DFT results

- delafossite CuRhO₂: SevenNet-0 (machine-learned potential) lowest zone-center optical phonon frequency (negative if imaginary) 96.96 cm^-1
- tetragonal YScN₂ [#123]: PBEsol E_form -1.91 eV atom⁻¹
- orthorhombic AlHf₂NbO₈ [#35]: PBEsol calculated lowest direct band-gap energy E_dir 2.499 eV
- tetragonal ZrTaCN [#123], -0.8% uniaxial strain along [001]: SevenNet-l3i5 (machine-learned potential) energy relative to the unstrained structure 1.090 meV atom⁻¹, uniaxial stress (+ tensile, − compressive) -3.764 GPa
- rock-salt SiC: GFN1-xTB (tight binding) calculated lowest direct band-gap energy E_dir 6.025 eV [experiment: SiC (cubic, F-43m): smallest direct gap = 6.0 eV (300 K)]
- rhombohedral ordered Cd₀.₅Zn₀.₅Te [#160]: Stillinger-Weber (force field) average volume per atom 31.0 A^3/atom
- tetragonal ordered InP₀.₈Sb₀.₂ [#119], +2% uniaxial strain along [100]: PBEsol energy relative to the unstrained structure 2.533 meV atom⁻¹, uniaxial stress (+ tensile, − compressive) 1.513 GPa
- FeB-type TiB: PBEsol maximum first-shell B–neighbour separation r_max 1.804 Å
- hexagonal WP [#186]: PET-MAD-S 1.6 (machine-learned potential) G_VRH 16.10 GPa, polycrystalline Young's modulus (Hill) 46.25 GPa, stiffness matrix element C11 128.2 GPa, stiffness matrix element C12 75.33 GPa, stiffness matrix element C13 125.3 GPa, stiffness matrix element C33 385.1 GPa
- Sn3GeO4 [Cm]: LDA calculated lowest direct band-gap energy E_dir 1.653 eV
- hexagonal SrTiO₃ [#194], -1% uniaxial strain along [1-100]: r2SCAN hole conductivity effective mass (directional harmonic mean) 1.574 m_0, energy relative to the unstrained structure 0.730 meV atom⁻¹, uniaxial stress (+ tensile, − compressive) -1.984 GPa
- B20 MnSi [P213], +1% biaxial strain in the (001) plane: PBE electronic density of states near the Fermi level (within about 0.2 eV) 0.610 states/eV per atom, spin polarization ratio near the Fermi energy -55.88 %, max. atomic spin moment ms 1.034 μ_B, energy relative to the unstrained structure 2.874 meV atom⁻¹, average of the two in-plane principal stresses (tension taken as positive) 4.224 GPa [experiment: unstrained MnSi (cubic B20, P213): ordered moment = 0.4 μB (for Mn, 0 K)]
- rhombohedral ordered Ge₀.₅Sn₀.₅MoTe₃ [#146]: PBE+D2 magnetization M 0.42 μB/atom
- orthorhombic PbSnSTe [#25]: PET-OMAD-S (machine-learned potential) E_form -0.35 eV atom⁻¹
- trigonal Pb₃Se₂Te [#164]: MS2 calculated Eg 0.59 eV
- hexagonal TaWS₂Se₂ [#187]: optB88-vdW electronic density of states near the Fermi level (within about 0.2 eV) 0.462 states/eV per atom
- monoclinic Tl₂Mn₄O₉ [#12]: PBE+U average volume per atom 13.5 A^3/atom
- Ge5Si3 [P3m1], -0.5% uniaxial strain along [11-20]: HSE06 (remark: doubtful: the step to a band edge, which was taken from another method's bands, may not hold here) calculated lowest direct band-gap energy E_dir 0.891 eV
- hexagonal FeGe [#191], no spin: revTPSS (remark: doubtful) electronic density of states near the Fermi level (within about 0.4 eV) 1.562 states/eV per atom
- MoSSe, two-dimensional (2D) nanosheet: HSEsol (remark: doubtful) valence band maximum below the vacuum level 5.76 eV
- tetragonal SnPbSeTe [#123], -1.5% uniaxial strain along [001]: r2SCAN average transverse strain 0.104 %
- rhombohedral Bi₃SbS₆ [#166]: MACE-MPA-0+D3(BJ) (machine-learned potential) stiffness matrix element C44 16.16 GPa
- hexagonal RbAu₄Al₆ [#187]: PET-OMat-S (machine-learned potential) average volume per atom 19.2 A^3/atom
- tetragonal ordered Ga₀.₇₅In₀.₁₂₅Al₀.₁₂₅N [#111]: PBEsol ρ_calc 5.958 g/cm³, average distance from each atom to its closest neighbor 1.944 Å, lattice parameter a 4.544 Å, c lattice constant 9.071 Å, average distance from the Ga site to its 4 nearest neighbors 1.956 Å
- smithsonite (ZnCO₃) [#167], +1.5% biaxial strain in the (0001) plane: PBEsol hole conductivity effective mass (directional harmonic mean) 1.665 m_0, energy relative to the unstrained structure 3.453 meV atom⁻¹, average of the two in-plane principal stresses (tension taken as positive) 4.183 GPa
- orthorhombic CdGeAs₂ [#39]: r2SCAN average volume per atom 25.5 A^3/atom
- cubic perovskite CaSnO3 [Pm-3m]: PET-OMat-S (machine-learned potential) average volume per atom 13.5 A^3/atom [experiment: volume = 10.97 Å³/atom (diffraction)]
- TiNb2TaC4 [P2/m], +2.4% uniaxial strain along [010]: PET-MAD-S 1.6 (machine-learned potential) average volume per atom 11.1 A^3/atom
- tetragonal ordered CdSe₀.₅Te₀.₅ [#115]: MACE-MPA-0 (machine-learned potential) average volume per atom 33.3 A^3/atom
- TaNbP2 [Pmm2]: PBE (remark: doubtful: it includes the strain energy of another functional's geometry) E_form -0.98 eV atom⁻¹
- tetragonal K₂TaSbO₆ [#123]: PBEsol calculated lowest direct band-gap energy E_dir 1.359 eV
- monoclinic CdZnNb₂O₇ [#5]: PBEsol (remark: doubtful) me* 1.96 m_0